Simulation summary

HfO8Si2Ti in I-4m2; PBEsol (remark: without LO-TO splitting); highest optical phonon frequency at Γ 1055 cm^-1
MnPt3Si4Y2 in P-4m2; SevenNet-0 (machine-learned potential) (remark: without LO-TO splitting); highest optical phonon frequency at Γ 354 cm^-1
MoTi3Zn2 in Cmmm; PBEsol (remark: without LO-TO splitting); highest optical phonon frequency at Γ 277 cm^-1
AgAlLiSc in F-43m; MACE-MPA-0 (machine-learned potential) (remark: without LO-TO splitting); highest optical phonon frequency at Γ 360 cm^-1
AlRbS2 in C2/c; PET-OMat-S+D3(BJ) (machine-learned potential) (remark: without LO-TO splitting); highest optical phonon frequency at Γ 524 cm^-1
C2SeSnV4 in P-6m2; SevenNet-0 (machine-learned potential) (remark: without LO-TO splitting); highest optical phonon frequency at Γ 516 cm^-1
Co2GaNi in P4/mmm; PBEsol (remark: without LO-TO splitting); highest optical phonon frequency at Γ 287 cm^-1
BaBiFTe2 in C2/m; rVV10 (remark: without LO-TO splitting); highest optical phonon frequency at Γ 252 cm^-1
CrMn2Rh12Ti in I4/mmm; PET-OMat-S (machine-learned potential) (remark: without LO-TO splitting); highest optical phonon frequency at Γ 247 cm^-1
Hf5Al4 in P63/mcm; PBEsol (remark: without LO-TO splitting); highest optical phonon frequency at Γ 339 cm^-1
C10H18Br2N4S2Sn in P-1, at 6 GPa; r2SCAN+D3(BJ) (remark: doubtful: the cells may differ in a second way, such as a distortion that only some of them made, so their differences needn't come from the stated change; without LO-TO splitting); highest optical phonon frequency at Γ 3396 cm^-1
AlCo3Ti2 in P4/mmm; MACE-MPA-0 (machine-learned potential) (remark: without LO-TO splitting); highest optical phonon frequency at Γ 354 cm^-1
methane in I-43m; PET-MAD-S 1.6+D3(BJ) (machine-learned potential) (remark: without LO-TO splitting); highest optical phonon frequency at Γ 3136 cm^-1
Cd4S3Te2Zn in Cm; Stillinger-Weber (force field) (remark: without LO-TO splitting); highest optical phonon frequency at Γ 411 cm^-1
ScCu7O12 in Im-3; MACE-MPA-0 (machine-learned potential) (remark: without LO-TO splitting); highest optical phonon frequency at Γ 530 cm^-1
MgS3Zn2 in I-4m2; PBEsol (remark: without LO-TO splitting); highest optical phonon frequency at Γ 385 cm^-1
Cs2PdTe2 in Immm; SevenNet-l3i5+D3(BJ) (machine-learned potential) (remark: without LO-TO splitting); highest optical phonon frequency at Γ 171 cm^-1
Fe4Ni3 in I4/mmm; MEAM (force field) (remark: without LO-TO splitting); highest optical phonon frequency at Γ 297 cm^-1
C3H6N2S in P2_1/c, P = 2 GPa; PET-OMAD-S+D3(BJ) (machine-learned potential) (remark: without LO-TO splitting); highest optical phonon frequency at Γ 3343 cm^-1
Mg2STe4Zn3 in R3m; PET-MAD-S 1.6 (machine-learned potential) (remark: without LO-TO splitting); highest optical phonon frequency at Γ 316 cm^-1
Hg3MgSe3Te in P3m1; r2SCAN (remark: without LO-TO splitting); highest optical phonon frequency at Γ 276 cm^-1
beta-indium monoselenide; LDA (remark: without LO-TO splitting); highest optical phonon frequency at Γ 231 cm^-1; vs experiment: highest zone-centre phonon 227 cm⁻¹ (micro-Raman at room temperature)
AgAu5Pd6 in P2/m; r2SCAN (remark: without LO-TO splitting); highest optical phonon frequency at Γ 187 cm^-1
PbS2 in P21/c; rVV10 (remark: without LO-TO splitting); highest optical phonon frequency at Γ 452 cm^-1
AlPtRu in Cmcm; MACE-MPA-0 (machine-learned potential) (remark: without LO-TO splitting); highest optical phonon frequency at Γ 278 cm^-1
C10H10Cl4N2Pt in C2/m, P = 1 GPa; HSE06+D3(BJ) (remark: without LO-TO splitting); highest optical phonon frequency at Γ 3291 cm^-1
CoPt7 in I4/mmm; EAM (force field) (remark: without LO-TO splitting); highest optical phonon frequency at Γ 200 cm^-1
MnNi15 in Pm-3m; SevenNet-l3i5 (machine-learned potential) (remark: without LO-TO splitting); highest optical phonon frequency at Γ 281 cm^-1
AgGdOSe in P4/nmm; PBEsol (remark: without LO-TO splitting); highest optical phonon frequency at Γ 472 cm^-1
Ni5PtSi6 in Pmm2; r2SCAN (remark: without LO-TO splitting); highest optical phonon frequency at Γ 428 cm^-1
C10H6I6N2O2 in P-1; SevenNet-0+D3(BJ) (machine-learned potential) (remark: doubtful: it relaxed to a cell whose proportions differ from the given one's by over 8%; without LO-TO splitting); highest optical phonon frequency at Γ 3440 cm^-1
Cd3SeTe2 in I-4m2; PET-MAD-S 1.6 (machine-learned potential) (remark: without LO-TO splitting); highest optical phonon frequency at Γ 164 cm^-1